Crystal; Space group; Case; experiment; Theory; Remark; Highest Γ-point phonon frequency [1/cm]
CdS; R3m; -; CdS (F-43m): highest zone-centre phonon = 246 cm⁻¹ (film, 4.1 nm, 100 K, in situ resonant Raman); r²SCAN; without LO-TO splitting; 296
rhombohedral PbBrI; R-3m, #166; -2% biaxial strain in the (0001) plane; -; r2SCAN+D3(BJ); without LO-TO splitting; 141
Pb2CdSnTe4; P4mm; -; -; optB88-vdW; without LO-TO splitting; 114
orthorhombic RuCuAl2; Cmme, #67; -; -; PET-OMat-S (machine-learned potential); without LO-TO splitting; 476